DFT results

Compound & Space group & Case & Functional & Remark & Result & observed \\
\hline
Fe$_{3}$Sn$_{4}$ & #12 & - & HISS & - & D(E) averaged from about 0.4 eV below to about 0.4 eV above E$_{F}$ 0.269 states/eV per atom; largest local magnetic moment (spin contribution) 2.853 μB & - \\
NbVO$_{5}$ & #31 & - & rVV10 & - & direction-averaged hole mass m$_{h}$ (harmonic mean) 2.230 m0; G$_{VRH}$ 42.14 GPa; VRH Young's modulus 113.3 GPa; maximum zone-centre phonon frequency ω$_{max}$ of the modelled cell 943.8 cm⁻¹; Poisson's ratio (Hill) 0.344; speed of sound (longitudinal, polycrystalline) 6.705 km s⁻¹ & - \\
Mo$_{3}$Ni$_{2}$N & #213 & sulfur substitutional on nitrogen (SN), 1 of 4 replaced & r2SCAN+rVV10 & - & D(E) averaged from about 0.4 eV below to about 0.4 eV above E$_{F}$ 0.639 states/eV per atom & - \\
Ti2VSi2 & P4/mbm & (100) surface, 12.9 Å film & r2SCAN meta-GGA & - & D(E) averaged from about 0.2 eV below to about 0.2 eV above E$_{F}$ 0.578 states/eV per atom; DOS spin polarization near E$_{F}$ -18.12 %; largest local magnetic moment (spin contribution) 1.945 μB & - \\
Pb$_{4}$Cd$_{3}$TeS$_{2}$Se$_{4}$ & #8 & - & MS-B86bl & - & direction-averaged hole mass m$_{h}$ (harmonic mean) 0.263 m0 & - \\
AlB2-type TiB$_{2}$ & - & fluorine substitutional on boron (FB), 1 of 16 replaced & SevenNet-l3i5 (machine-learned potential) & - & substitution energy E$_{sub}$ 2.1 eV & - \\
VOF$_{2}$ & #9 & chromium substitutional on vanadium (Cr$_{V}$), 1 of 8 replaced & DFT (PBEsol) & - & a 8.915 Å; b-axis length 5.280 Å; unit-cell parameter c 5.230 Å; avg. dopant–NN distance 1.809 Å; relative change in volume per atom -3.486 % & - \\
Mn$_{2}$HfWO$_{8}$ & #65 & - & HSEsol & not the ground state & average electron effective mass 0.91 m0 & - \\
ZrFe4Si2 & P42/mnm & (001) surface, 3.7 Å film & PBEsol+SOC & - & D(E) averaged from about 0.2 eV below to about 0.2 eV above E$_{F}$ 1.389 states/eV per atom; largest local magnetic moment (spin contribution) 2.572 μB; maximum absolute local orbital moment 0.080 μB & - \\
Cu2HgSnTe4 & I-42m & W substituting for Sn, 1 in 4 & BLYP & doubtful: it includes the strain energy of another functional's geometry & substitution energy E$_{sub}$ 2.2 eV & - \\
fluorite NpO$_{2}$ & - & - & HLE16 & doubtful & calculated E$_{g}$ 0.0 eV & NpO2 (Fm-3m): optical gap = 2.85 eV (give or take 0.1, at room temperature, by optical absorption, on an epitaxial film) \\
Nb$_{4}$WSi$_{3}$ & #140 & (101) surface plane, 6.7 Å thick film & PET-OMat-S (machine-learned potential) & - & surface energy 2.3 J/m^2 & - \\
Pd3NiCu2 & P4/mmm & (110) surface, 4.1 Å film & DFT (PBEsol) & - & average distance from each atom to its closest neighbor 2.500 Å; geometric slab thickness excluding atomic radii 2.036 Å; minimum atomic pair distance r$_{min}$ 2.478 Å & - \\
Mg4IrPdGe2 & P-6m2 & neutral Mg vacancy (next to 3 Ge, 1 Ir, 4 Mg and 3 Pd), 32-atom cell & DFT (PBEsol) & - & D(E) averaged from about 0.4 eV below to about 0.4 eV above E$_{F}$ 0.269 states/eV per atom & - \\
Ag2In2TeSe3 & C2 & - & r2SCAN meta-GGA & - & average volume per atom 29 Å^3/atom & - \\
Ca3Au9Sn2 & C2/m & - & HSE06 hybrid DFT & - & calculated E$_{g}$ 0.0 eV & - \\
Mg$_{4}$Au$_{3}$Cu & #166 & gallium substitutional on gold (GaAu) (14-fold site), 1 of 12 replaced & r2SCAN meta-GGA & - & D(E) averaged from about 0.4 eV below to about 0.4 eV above E$_{F}$ 0.285 states/eV per atom & - \\
CuZnCdInS$_{4}$ & #82 & - & vdW-DF3-opt1 & - & average electron effective mass 0.08 m0 & - \\
YNi$_{3}$Zn$_{2}$ & #65 & lanthanum substitutional on yttrium (LaY), 1 of 6 replaced & r2SCAN+SOC & - & substitution energy E$_{sub}$ 0.4 eV & - \\
Cs6Ag3AuI2 & C2 & - & HSE06 hybrid DFT & - & formation energy -0.6 eV atom⁻¹ & - \\
Pd5Au2Cu & Pbam & Ni substituting for Pd (site 3 of 3), 1 in 20 & HSE06 hybrid DFT & doubtful & substitution energy E$_{sub}$ -0.3 eV & - \\
Fe$_{4}$CoAl$_{2}$ & #166 & (0001) surface plane, 11.5 Å thick film & DFT-LDA & - & work function Φ 4.6 eV & - \\
1T-PtTe$_{2}$ & - & - & HISS & - & D(E) averaged from about 0.4 eV below to about 0.4 eV above E$_{F}$ 0.250 states/eV per atom & - \\
Sr$_{2}$SnI$_{6}$ & #166 & bismuth substitutional on tin (BiSn), 1 of 4 replaced & HSE06+D3(BJ) & doubtful & net spin magnetisation per cell 0.500 μB; largest local magnetic moment (spin contribution) 0.238 μB & - \\
AuGa & Pnma & (110) surface, 4.7 Å film & SG4 & - & D(E) averaged from about 0.2 eV below to about 0.2 eV above E$_{F}$ 0.401 states/eV per atom & - \\
SrReO$_{3}$ & #12 & - & GW (G0W0@r2SCAN) & - & calculated widest DOS gap near the Fermi level E$_{F}$ 2.207 eV; calculated HOMO-LUMO gap 2.207 eV & - \\
RbCrSe$_{2}$ & #160 & neutral interstitial copper (Cu$_{i}$), 28-atom supercell, elemental reference states & DFT-LDA & doubtful: it includes the strain energy of another functional's geometry & defect formation energy 1.4 eV & - \\
Hf$_{2}$SnSSe$_{5}$ & #8 & - & HSE06+D3 & - & a 6.515 Å; b-axis length 11.22 Å; unit-cell parameter c 6.372 Å; D$_{calc}$ 6.439 g cm⁻³; average distance from each atom to its closest neighbor 2.612 Å; β angle of the conventional unit cell 90.48 deg & - \\
Rb3KAg2Sb2 & Pm & Te substituting for Sb (site 2 of 2), 1 in 8 & r2SCAN meta-GGA & doubtful & net spin magnetisation per cell 0.250 μB; largest local magnetic moment (spin contribution) 0.010 μB & - \\
Ti$_{4}$AuC$_{2}$As & #187 & neutral missing carbon atom (VC), 32-atom supercell, elemental reference states & r2SCAN+SOC & - & defect formation energy 2.9 eV & - \\
SrScAgSSe$_{2}$ & #63 & (110) surface plane, 11.5 Å thick film & HSE06 hybrid DFT & - & surface energy 0.5 J/m^2 & - \\
Mg$_{2}$PtAg$_{3}$O$_{6}$ & - & (010)-oriented film, t$_{film}$ ≈ 14 Å, surface ∥ parent {11-20}_hex, Sr replacing the outermost Mg & HISS & - & calculated E$_{g}$ 0.0 eV & - \\